Calculations on Mo1 Nb2 O6 V1 (R3, #146) with GGA-PBEsol yield a mass density of 6.665 g/cm^3, a mean nearest-neighbour (NN) spacing of 2.020 Å, a unit-cell parameter a of 4.839 Å, a cell length c of 15.80 Å, an average distance between V and its 6 nearest neighbours of 2.023 Å and an average distance between Nb and its 6 nearest neighbours of 2.085 Å.
Calculations on C1 N4 Ti4 V1 (Immm, #71) with PET-MAD-S 1.6 (machine-learned potential) yield a ΔHf of -1.68 eV per atom.
Calculations on the (0001) surface of TiTa2 (P-3m1) (11.3 Å film) with vdW-DF2 yield a WF of 3.47 eV.
With revTPSS, we obtain for neutral antisite silicon on the iridium sublattice (SiIr) in Ir2 Mg1 Si1 (Fm3̄m, #225) (supercell size: 32 atoms, reference: pure elements) (remark: doubtful: it includes the strain energy of another functional's geometry) an E_form of 2.36 eV.
With PW91, we obtain for the (100) face of La1 O8 Ta1 Ti2 (I4̄m2, #119) (thickness t = 3.5 Å) an E_vac − E_VBM of 6.95 eV.
Calculations on the (11-20) surface of GaAlN2 (P3m1) (4.7 Å film) with PET-MAD-S 1.6 (machine-learned potential) yield a surface energy σ of 2.25 J/m2.
With GGA-PBE, we obtain for Au3 Mo2 Pt3 (P4mm, #99) a density of states N(E) averaged over approximately EF ± 0.4 eV of 1.560 states/eV per atom, a G_Hill of 25.09 GPa, a Hill-averaged Young's modulus of 72.27 GPa, a C11 of 244.6 GPa, a C12 of 198.4 GPa and a C13 of 177.1 GPa.
Calculations on a neutral sulfur vacancy (VS) in a sheet of Pt2 S1 Te1 (supercell size: 36 atoms, reference: pure elements) with WC (remark: doubtful: it includes the strain energy of another functional's geometry) yield an E_form of 2.00 eV.
Calculations on the (110) face of epsilon-FeSi-type NiSi (thickness t = 9.6 Å) with AM05 yield a calculated electronic band gap of 0.00 eV. Measurements on bulk NiSi (Pnma) find a band gap of 0 eV (metallic, no gap).
Calculations on the (11-20) surface of CaGeSi (R3m) (7.8 Å film) with PBE+D3(BJ) yield a density of states N(E) averaged over approximately EF ± 0.2 eV of 0.356 states/eV per atom.
With PET-OMat-S (machine-learned potential), we obtain for Li2 Nb1 O6 Ta1 (R3, #146) an elastic Debye temperature θD of 508.7 K.
With SevenNet-l3i5 (machine-learned potential), we obtain for the (010) face of Ge3 Si1 Sn2 (Cm, #8) (H-terminated 6.3 Å slab) a γ (relative to bulk and molecular H₂) of 0.540 J/m2.
With GGA-PBE, we obtain for the (100) face of Mo2 W1 (Fmmm, #69) (thickness t = 4.7 Å) a calculated electronic band gap of 0.00 eV.
With PET-MAD-S 1.6 (machine-learned potential), we obtain for C3 Ta3 Ti1 (R3m, #160) a G_Hill of 136.2 GPa, a Hill-averaged Young's modulus of 343.1 GPa, a C11 of 448.2 GPa, a C12 of 133.6 GPa, a C13 of 135.7 GPa and a C33 of 433.1 GPa.
With GGA-PBEsol, we obtain for C1 Si2 Sn1 (P31m, #157) a C44 of 58.33 GPa, an ω_max(Γ) of the simulation cell of 833.6 cm^-1, a Hill-averaged Poisson ratio of 0.241, a polycrystalline longitudinal elastic wave velocity vl of 6.707 km s⁻¹, a transverse sound velocity vt of the polycrystalline aggregate of 3.917 km s⁻¹ and an elastic Debye temperature θD of 501.1 K.
Calculations on Ag2 Hg1 Si1 Te4 (I4̄2m, #121) with MACE-MPA-0 (machine-learned potential) yield a bulk modulus K of 35 GPa.
Calculations on the (100) surface of Ti5MoN6 (C2/m) (8.9 Å film) with GGA-PBEsol yield a WF of 3.49 eV.
With r2SCAN meta-GGA, we obtain for As3 Cd4 Cs1 (R3̄m, #166) a unit-cell parameter a of 4.516 Å and a cell length c of 38.50 Å.
Calculations on a (110) film of InAs (about 9 Å thick, with N for the outermost As) with HSE06@PBE (remark: doubtful: the gap is so narrow that the bands may be crossed or inverted) yield a calculated electronic band gap of 0.08 eV.
Calculations on the (001) face of N1 Ti1 (thickness t = 6.3 Å) with PET-OMat-S (machine-learned potential) yield a surface energy σ of 1.09 J/m2.
With GGA-PBE, we obtain for a nanosheet of Hf1 S4 Zr1 an E_vac − E_VBM of 6.44 eV.
With r2SCAN meta-GGA, we obtain for NaCuO2 (C2/m) a V/N of 11.4 Å^3/atom. In experiments on it, the volume is 11.45 Å³/atom (diffraction).
With GGA-PBE, we obtain for Zn substituting for Ga in a sheet of InGaSSe (1 in 9) (remark: doubtful) an E_vac − E_CBM of 5.66 eV.
With r2SCAN meta-GGA, we obtain for substitutional aluminum on the cadmium site (AlCd) in Cd1 S2 Zn1 (P4̄m2, #115) (substitution level 1/8) a unit-cell parameter a of 3.965 Å, a cell length c of 5.672 Å, an average distance from the dopant site to its 4 nearest neighbors of 2.292 Å and a relative change in volume per atom of -0.197 %.